Calculated properties

Within r2SCAN+rVV10, harmonic, zinc-blende AlAs (element: Al) is found to have a lowest Γ-point optical phonon frequency (r2SCAN, negative if imaginary) of 360 cm-1, a maximum Γ-point phonon frequency ω_max (r²SCAN, no non-analytic term correction) of 360 cm-1, a minimum r2SCAN phonon frequency at cell-doubling zone-boundary points (negative if imaginary) of 77 cm-1, a largest imaginary phonon frequency (r2SCAN, given as negative, 0 if none) of 0 cm-1, a phonon cutoff frequency from r2SCAN of 401 cm-1 and a centre of gravity of the r²SCAN vibrational density of states of 241 cm-1. In experiments on it, the highest zone-centre phonon is 363 cm⁻¹ (zinc blende, Raman).